aluminum orthotantalate (Cmcm) by SevenNet-l3i5 (machine-learned potential) → volume 12.3 Å³ per atom [lab value: AlTaO4 (C2/m): volume = 11.73 Å³/atom (diffraction)]
Ge6 Mo7 Zr4 (Im-3m), on the lattice of Zr4Co7Ge6 by PBEsol → mean distance to the nearest neighbour 2.488 Å, mean distance from the Mo site to its first shell of neighbours 2.455 Å